Computed values

When TiWSSe3 (P3m1) is calculated with r2SCAN+D3(BJ), the atomic volume is 20.5 A^3/atom. When MgZr3 (I4/mmm) is calculated with DFT-LDA (remark: doubtful), the ⟨v_F⟩ is 2.551 10⁵ m/s. We ran MACE-MPA-0 (machine-learned potential) on MgFe2O3 (Immm) and found that its atomic volume is 10.6 A^3/atom. When ordered Sn0.2Si0.4Ge0.4 (Cm) is calculated with HSE, the enthalpy of formation is 0.08 eV/atom. We ran r²SCAN on GaAlNP (P3m1) (at 3 GPa) and found that its lattice constant a is 3.482 angstrom, its lattice parameter c is 5.758 angstrom, its mass per unit volume is 3.891 g/cm³, its average nearest-neighbor distance ⟨d_NN⟩ is 2.020 angstrom, its distance from nitrogen to the closest atom in its first coordination shell is 1.872 angstrom and its d_max from N to its first coordination shell is 2.091 angstrom. When Sr2YBiO6 (C2/m) is calculated with DD-PBE0+SOC, the calculated electronic band gap is 4.42 eV. We ran PBEsol+D3(BJ) on KInS (P21/m) (remark: doubtful: it relaxed to a cell whose proportions differ from the given one's by over 8%) and found that its enthalpy of formation is -0.80 eV/atom. When SrBeSbH (P3m1) (+1.5% uniaxial strain along [0001]) is calculated with DFT-LDA (remark: without LO-TO splitting), the highest-frequency Γ mode without LO–TO splitting is 1475 cm^-1. We ran HSE12s on In4GaAs3Sb2 (R3m) and found that its atomic volume is 29.9 A^3/atom. We ran PBEsol+SOC on TiMo2V (F-43m) and found that its electronic DOS in a window of about ±0.2 eV centered on the Fermi energy is 1.317 states/eV per atom. When SrRu2Ge2 (I4/mmm) is calculated with r²SCAN, the lattice constant a is 4.320 angstrom, the lattice parameter c is 10.32 angstrom, the mass per unit volume is 7.497 g/cm³ and the average nearest-neighbor distance ⟨d_NN⟩ is 2.616 angstrom. When SrCa2Sb2 (P-3m1) is calculated with GGA-PBEsol, the second-order elastic constant C13 is 24.79 GPa, the second-order elastic constant C33 is 33.87 GPa, the second-order elastic constant C44 is 25.66 GPa, the Poisson's ratio (Voigt–Reuss–Hill average) is 0.276, the longitudinal wave velocity of the polycrystalline aggregate is 3.768 km/s and the polycrystalline transverse sound velocity is 2.097 km/s. When unstrained RbFeSe2 (C2/c) is measured, the ordered moment is 2.66 μB (for Fe, moment perpendicular to chain). We ran HSE12s on RbFeSe2 (C2/c) (+0.8% biaxial strain in the (010) plane) and found that its largest local magnetic moment (spin contribution) is 3.887 μ_B. Measurements on unstrained BiNbO4 (Pnna) find a highest zone-centre phonon of 894 cm⁻¹ (powder, Raman scattering at room temperature). We ran r²SCAN on BiNbO4 (P2/c) (on the lattice of InNbO4) (remark: without LO-TO splitting) and found that its highest-frequency Γ mode without LO–TO splitting is 808 cm^-1. When NiPt2Zn (P4/mmm) (on the lattice of NiCu2Zn) is calculated with WC, the net spin moment is 0.00 μB per atom. When HgTl (Pm-3m) is calculated with LDA (VWN), the electronic DOS in a window of about ±0.2 eV centered on the Fermi energy is 0.498 states/eV per atom and the ⟨v_F⟩ is 11.51 10⁵ m/s. When CdSnAsSb (R3m) (+4.5% uniaxial strain along [0001]) is calculated with r²SCAN, the electronic DOS in a window of about ±0.2 eV centered on the Fermi energy is 0.048 states/eV per atom, the E_strain is 12.06 meV/atom and the uniaxial stress σ (positive in tension) is 2.533 GPa. When Ag2InGaSe2Te2 (C2) (+1% biaxial strain in the (001) plane) is calculated with HSE, the min. optical phonon freq. at Γ (imag. as negative) is 26.60 cm^-1. When La2O (P63mc) is calculated with r2SCAN+rVV10, the enthalpy of formation is -1.90 eV/atom. When CaNa2SiSTe3 (Cm) is calculated with GGA-PBEsol, the polycrystalline transverse sound velocity is 1.385 km/s and the elastic-constant Debye temperature T_D is 153.9 K. We ran r²SCAN on Si5C3Ge2 (I-4m2) (-0.8% biaxial strain in the (001) plane) and found that its min. optical phonon freq. at Γ (imag. as negative) is 86.44 cm^-1. When CaO2 (C2/c) is calculated with GGA-PBEsol, the min. optical phonon freq. at Γ (imag. as negative) is 166.9 cm^-1, the directionally averaged lattice thermal conductivity κ_L at 300 K is 12.02 W/mK and the directionally averaged lattice thermal conductivity at 300 K without isotope scattering is 12.19 W/mK. We ran r²SCAN on K3Na3H4F2 (Cm) and found that its electron effective mass is 0.64 mₑ. When Ca2MgNBi (P4/mmm) is calculated with optPBE-vdW, the bulk modulus is 60 GPa. When Sc2HfN (Immm) (-1.2% biaxial strain in the (001) plane) is calculated with r²SCAN, the atomic volume is 17.8 A^3/atom. When ordered ZrW0.5Mo1.5 (R-3m) is calculated with r2SCAN+rVV10+SOC, the electronic DOS in a window of about ±0.2 eV centered on the Fermi energy is 0.498 states/eV per atom. We ran rev-vdW-DF2 on LiTlS (P4/nmm) and found that its electron effective mass is 0.27 mₑ. When Al2PtPd (P4/mmm) is calculated with HSE, the atomic volume is 14.3 A^3/atom. We ran rVV10 on Na2PtI6 (R-3) (-1.5% uniaxial strain along [11-20]) and found that its E_strain is 0.472 meV/atom and its uniaxial stress σ (positive in tension) is -0.287 GPa. We ran PET-OMat-S (machine-learned potential) on Ta5W (Cmmm) and found that its min. optical phonon freq. at Γ (imag. as negative) is 80.80 cm^-1. We ran r²SCAN on DyFe2O6 (P-31m) and found that its calculated electronic band gap is 0.00 eV. When BaInBi (P3m1) is calculated with DFT-LDA, the electron effective mass is 0.15 mₑ.